Computed values

According to PET-OMAD-S (machine-learned potential), Pt$_{4}$GeSi$_{3}$ (#26) has a ΔE$_{f}$ of -0.68 eV per atom.
According to PET-OMAD-S (machine-learned potential), GeSi2N4 (Pm) (-0.75% biaxial strain in the (010) plane) has a strain energy E$_{s}$ of 1.859 meV/atom and an average in-plane normal stress (+ tensile, − compressive) of -3.599 GPa.
According to GFN1-xTB (tight binding), NbTi$_{3}$C$_{4}$ (#166) (+1% isotropic strain within the (0001) plane) has an average volume per atom of 9.5 Å³ per atom.
According to LDA, Hf$_{3}$Nb$_{2}$Te$_{10}$ (#164) (remark: doubtful: the average over energy may be far from the value at the Fermi level itself, and can even change the other way) has a DOS near E$_{F}$ (about ±0.4 eV) of 0.468 states/eV per atom.
At the vdW-DF-cx level, K$_{2}$Te (#225) shows an average volume per atom of 45.3 Å³ per atom. Experiment gives it a volume of 45.15 Å³/atom (diffraction).
According to MACE-MPA-0 (machine-learned potential), tetragonal La$_{2}$CoO$_{4}$ (#139) (+2% isotropic strain within the (110) plane) has an average volume per atom of 14.0 Å³ per atom. Experiment gives unstrained La2CoO4 (Cmce) a volume of 13.50 Å³/atom (diffraction).
According to PET-OMat-S (machine-learned potential), SnCo₂DyGe (No. 107) has a ΔE$_{f}$ of -0.42 eV per atom.
According to PBEsol, CsCl-type CoAl has a bulk modulus B of 194 GPa. In the lab, it shows a bulk modulus of 162 GPa (CsCl type).
According to PBEsol, AgZnF$_{3}$ (#62) has an average volume per atom of 12.4 Å³ per atom. When AgZnF3 (Pm-3m) is measured, the volume is 11.77 Å³/atom (diffraction).
At the PBE+D3(BJ) level, Si2GeO6 (C222) (remark: doubtful) shows a harmonic mean of the directional hole effective masses of 2.989 m_e.
According to PBEsol, Mg4CdS5 (I-4m2) has an average volume per atom of 23.0 Å³ per atom.
At the HSE06@PBE level, a freestanding sheet of PbO (-1% equibiaxial in-plane strain) shows a computed E$_{g}$^dir of 3.611 eV.
According to PBE, K$_{2}$NaCl$_{3}$ (#139) (-3% isotropic strain within the (001) plane) has an average volume per atom of 27.9 Å³ per atom.
According to MACE-MPA-0+D3(BJ) (machine-learned potential), SrCaZr$_{2}$O$_{6}$ (#99) has a ΔE$_{f}$ of -3.39 eV per atom.
According to PBE, V3Mn3GeSi2 (Ima2) has a highest spin moment of any atom of 1.790 μB.
According to r2SCAN+rVV10, PbSnPSb (R3m) has a computed E$_{g}$^dir of 0.947 eV.
At the PBE level, CaSnF$_{6}$ (#148) (remark: doubtful) shows a cell length a of 5.896 Å.
According to PBE, LaSc2S4Br (P4/mmm) has a computed bandgap energy of 0.75 eV.
At the SevenNet-l3i5 (machine-learned potential) level, Ni$_{3}$Co$_{3}$Al$_{2}$ (#187) shows a ΔE$_{f}$ of -0.30 eV per atom.
At the PBEsol level, Li$_{3}$Bi (#194) (remark: without LO-TO splitting) shows a highest-frequency Γ mode without LO–TO splitting of 405 cm-1.
At the PW91 level, Pd shows a DOS near E$_{F}$ (about ±0.2 eV) of 2.103 states/eV per atom and a ⟨v$_{F}$⟩ of 2.950 10⁵ m/s.
At the LDA level, Pb$_{2}$SeTe (#99) (uniaxial strain ∥ [001]: +1%) (remark: without LO-TO splitting) shows a highest-frequency Γ mode without LO–TO splitting of 103 cm-1.
According to PBE, Hf$_{3}$TiN$_{2}$ (#9) has a ΔE$_{f}$ of -1.24 eV per atom.
According to PBE, GaAs (#166) (at the lattice parameters of GaP) has a bulk modulus B of 101 GPa. As measured, unstrained GaAs (cubic, F-43m) has a bulk modulus of 75 GPa.
According to LDA, SnSi$_{3}$C$_{2}$Ge$_{2}$ (#156) has a cell length a of 3.567 Å, a lattice parameter c of 23.93 Å, a volumetric mass density of 4.689 g/cc, a nearest-neighbor distance averaged over all atoms of 2.063 Å, a shortest Ge–neighbor distance in the first coordination shell of 2.277 Å and a first-shell Ge bond distance (max.) of 2.381 Å.
At the PBEsol level, BaAl$_{2}$TiO$_{6}$ (#123) shows an average volume per atom of 10.3 Å³ per atom.
According to PBE, GdRuNiSi$_{2}$ (#119) has an average volume per atom of 16.0 Å³ per atom.
At the r2SCAN level, Ca$_{2}$Hg$_{3}$Sn (#166) shows a computed bandgap energy of 0.00 eV.
At the PBEsol level, MnZnPI (P3m1) (remark: not the ground state) shows a DOS near E$_{F}$ (about ±0.2 eV) of 0.260 states/eV per atom, a ⟨v$_{F}$⟩ of 2.777 10⁵ m/s, a degree of spin polarisation around E$_{F}$ of -31.38 % and a highest spin moment of any atom of 4.086 μB.
At the optB86b-vdW level, FePtPdNi (Pmmm) (-1% uniaxial strain along [001]) shows a computed bandgap energy of 0.00 eV.
According to PBEsol, Fe$_{2}$Ni (#12) has an average volume per atom of 10.9 Å³ per atom.
At the LDA level, SnMoSe$_{4}$ (#164) (2 GPa) shows a DOS near E$_{F}$ (about ±0.4 eV) of 0.297 states/eV per atom.